Simulation summary

Formula	Space group	Method	Cell parameter a [Å]	Lattice constant c [Å]	experiment
tetragonal Na3SbS4	P-421c	revPBE+D3	6.985	7.042	a = 7.167, c = 7.299 Å (298 K, powder XRD)